We ran DFT (r2SCAN) on ScPdGa5 in P4/mmm and found that its volume is 17.2 Å³ per atom.
Experimentally, AlAsO4 (P3121) has a volume of 13.63 Å³/atom (293 K, diffraction). When aluminum arsenate in I-4 is calculated with DFT (r2SCAN), the volume is 16.4 Å³ per atom.